Computed values

| crystal | space group | system | functional | remark | maximum zone-center phonon frequency (no LO-TO splitting) [cm^-1] | measured |
|---|---|---|---|---|---|---|
| HfW2N2 | Immm | - | PET-MAD-S 1.6 (machine-learned potential) | without LO-TO splitting | 545 | - |
| magnesium silicon nitride (MgSiN₂) | R3m | - | DFT (PBEsol) | without LO-TO splitting | 1045 | MgSiN2 (wurtzite-derived orthorhombic, Pna21): highest zone-centre phonon = 1026 cm⁻¹ (powder, Raman) |
| YAuAgMg | F4̄3m | - | WC | without LO-TO splitting | 244 | - |
| Sr₃ZnO₄ | Cmmm | - | DFT (PBEsol) | without LO-TO splitting | 487 | - |
| Au₃Cu₅ | Cmmm | at 3 gigapascals | PET-MAD-S 1.6 (machine-learned potential) | without LO-TO splitting | 212 | - |
| Ti₃ZnGa₃Ge₂ | P6̄2m | - | DFT (PBEsol) | without LO-TO splitting | 259 | - |
| ScInS₂ | R3m | - | PET-OMAD-S (machine-learned potential) | without LO-TO splitting | 314 | - |
| ordered MgS₀.₂₅Te₀.₇₅ | R3m | - | r2SCAN meta-GGA | without LO-TO splitting | 364 | - |